tetragonal Li2HgSiSe4 (space group #121) by r2SCAN+D3(BJ)-ATM => average volume per atom 23.6 Å³/atom
monoclinic CuAs3O8 (space group #12) by DFT-PBEsol (remark: doubtful: two programs disagree under PBEsol) => average volume per atom 13.1 Å³/atom
rhombohedral Al3BP4 (space group #160) by DFT-PBEsol => average volume per atom 18.2 Å³/atom
tetragonal TiHfAu (space group #129) by SCAN => average volume per atom 18.2 Å³/atom
Rh10SnPb (space group C2/m) by r2SCAN+SOC => average volume per atom 14.9 Å³/atom
monoclinic La4Se3SCl4 (space group #6), (001)-plane biaxial strain: +1.2% by DFT-r2SCAN => average volume per atom 25.5 Å³/atom
monoclinic Li2HgSiS2Se2 (space group #5) by PET-OMAD-S+D3(BJ) (machine-learned potential) => average volume per atom 20.7 Å³/atom
orthorhombic PdNi5 (space group #65) by EAM (force field) => average volume per atom 11.6 Å³/atom
GaAl4AsSb4 (space group R3m), +3% biaxial strain in the (0001) plane by DFT-r2SCAN => average volume per atom 29.4 Å³/atom
Hg2SnGeP4 (space group I-4) by r2SCAN+D3(BJ)-ATM => average volume per atom 23.6 Å³/atom
monoclinic IrRh2Te3S6 (space group #12) by HISS => average volume per atom 20.8 Å³/atom
orthorhombic BaVN3 (space group #63), under an applied pressure of 8 GPa by PET-MAD-S 1.6 (machine-learned potential) => average volume per atom 14.5 Å³/atom
trigonal AlB2N3 (space group #156), under an applied pressure of 1.5 GPa by PET-OMAD-S (machine-learned potential) => average volume per atom 7.3 Å³/atom
tetragonal CaLa2Cd3 (space group #123) by BEEF-vdW => average volume per atom 30.8 Å³/atom
B2 RuAl (space group Pm-3m), -1% biaxial strain in the (110) plane by DFT (LDA) => average volume per atom 12.8 Å³/atom [lab value: unstrained RuAl (Pm-3m): volume = 13.39 Å³/atom (diffraction)]
tetragonal InAl2P2Sb (space group #119), under an applied pressure of 4 GPa by DFT-r2SCAN => average volume per atom 23.7 Å³/atom
trigonal BaSr2Te3 (space group #164) by DFT (LDA) => average volume per atom 36.6 Å³/atom
orthorhombic LuTaO4 (space group #63) by SevenNet-0 (machine-learned potential) => average volume per atom 16.0 Å³/atom [lab value: LuTaO4 (P2/c): volume = 11.92 Å³/atom (diffraction)]
rhombohedral Ba3SiS4O (space group #160) by DFT-r2SCAN => average volume per atom 28.1 Å³/atom
monoclinic SnTaNbO6 (space group #8), (001)-plane biaxial strain: +0.5% by Hartree-Fock (remark: doubtful: it relaxed to a cell whose proportions differ from the given one's by over 8%) => average volume per atom 16.9 Å³/atom
monoclinic Pt4Si3Ge (space group #6) by MS-B86bl => average volume per atom 15.2 Å³/atom
rhombohedral In4C3 (space group #166) by BLYP => average volume per atom 18.6 Å³/atom
hexagonal WRu3 (space group #194) by WC => average volume per atom 13.9 Å³/atom
monoclinic In6AsP2Sb3 (space group #12) by BEEF-vdW => average volume per atom 26.2 Å³/atom